| crystal | method | remark | top optical phonon [cm-1] | experimental value |
|---|---|---|---|---|
| anatase titanium dioxide | rVV10 | without LO-TO splitting | 605 | highest zone-centre phonon = 639 cm⁻¹ (anatase, powder, Raman) |